DFT results

optB88-vdW predicts that ordered Mg0.25Zn0.75O [P3m1, No. 156] ((11-20) biaxial strain, ε = -1.2%) has an average volume per atom of 12.1 Å³ per atom.
r²SCAN gives Ag2I3 [R-3c, No. 167] an average volume per atom of 32.3 Å³ per atom.
PBE+D3(BJ) predicts that InGa5Al2Te8 [P3m1] has an average volume per atom of 30.7 Å³ per atom.
Measurements on CsAgO (I4/mmm) find a volume of 26.96 Å³/atom (diffraction). GGA-PBEsol gives CsAgO [I4/mmm, No. 139] an average volume per atom of 26.1 Å³ per atom.
When MgAg3 (Pm-3m) is measured, the volume is 17.34 Å³/atom (diffraction). SevenNet-0 (machine-learned potential) gives L12 MgAg3 [Pm-3m] an average volume per atom of 18.2 Å³ per atom.
EAM (force field) predicts that CoPdNi [P3m1] (-1.5% biaxial strain in the (11-20) plane) has an average volume per atom of 12.4 Å³ per atom.
LDA predicts that ordered Ta0.5Nb0.5P [Pmm2, No. 25] (+0.5% strain applied along the [100] axis) has an average volume per atom of 15.5 Å³ per atom.
GGA-PBEsol gives MgZr2O5 [Cmcm, No. 63] ((001) biaxial strain, ε = -1.5%) an average volume per atom of 13.1 Å³ per atom.